Computed values

With AM05, we obtain for ZnSe (-2% biaxial strain in the (001) plane) a volume of 22.8 Å³ per atom. Measurements on unstrained ZnSe (F-43m) find a volume of 22.76 Å³/atom (diffraction).